Simulation summary

At the HSE06+D3(BJ) level, SO3 (P21/c) (+1% biaxial strain in the (010) plane) shows a calculated bandgap of 7.8 eV.
At the SG4 level, Ge2 O8 Si1 Sn1 (Cmmm) shows a calculated bandgap of 1.8 eV.
At the rMS-RPBEl level, LaAl2Si2 (P-3m1) shows a calculated bandgap of 0.0 eV.
According to GW (G₀W₀@HSE06), the scandium gallium nitride ScGaN₂ (R3̄m) (+2.4% [112̄0] uniaxial strain) has a calculated bandgap of 2.8 eV.
According to TPSS, Al2 Br1 Cu1 Se3 (Cm) (constrained to the CuAl₂Se₃I lattice) has a calculated bandgap of 1.3 eV.
At the HSE06+D3 level, Ag1 C1 N1 O1 (P2₁/m) (-4.5% [100] uniaxial strain) shows a calculated bandgap of 4.4 eV.
At the HISS+SOC level, Br3 Hg3 N1 (Pm) (constrained to the Hg₃NI₃ lattice) shows a calculated bandgap of 1.8 eV.
According to HSE06, the indium yttrium silicide In₂YSi₂ (I4/mmm) (constrained to the Mg₂YSi₂ lattice) has a calculated bandgap of 0.0 eV.
At the LDA level, the gallium aluminum nitride GaAl₃N₄ (C2/m) (under 12 GPa) shows a calculated bandgap of 3.4 eV. In the lab, GaAl3N4 (alloy, P63mc) shows a band gap of 5.2 eV (film, doped, 295 K, photoluminescence).
According to DD-RSH-CAM, Cd1 Cu2 O8 V2 Zn1 (C2/m) (biaxially strained by +4.5% in the (001) plane, cell otherwise fixed) has a calculated bandgap of 3.4 eV.
At the DD-r²SCANH level, CdBr₂ (cadmium bromide) (P3m1) shows a calculated bandgap of 5.2 eV. In the lab, CdBr2 (R-3m) shows a band gap of 4.47 eV.
According to HISS, Ni2InAuSn2 (P-4m2) (on the lattice of Cu2InAuSn2) has a calculated bandgap of 0.0 eV.